| crystal | space group | system | method | remark | result | observed |
|---|---|---|---|---|---|---|
| Mg3Au | P6_3/mmc, no. 194 | - | SevenNet-l3i5 (machine-learned potential) | - | formation energy per atom -0.39 eV atom⁻¹ | - |
| CaAu2Si2 | Fmmm | - | DFT (PBEsol) | - | atomic volume 18.5 Å3/atom | CaAu2Si2 (I4/mmm): volume = 18.70 Å³/atom (diffraction) |
| HfZrTiN3 | I4mm, no. 107 | neutral Hf-site vacancy, 30 atoms/cell | DFT (PBEsol) | - | mean density of states in a window of roughly ±0.4 eV centred on EF 0.289 states/eV per atom | - |
| MoTaTe4 | P-6m2 | neutral Te vacancy (next to 3 Mo), 24-atom cell, from the pure elements | PET-OMAD-S (machine-learned potential) | doubtful: it includes the strain energy of another functional's geometry | defect formation enthalpy ΔHf 3.17 eV | - |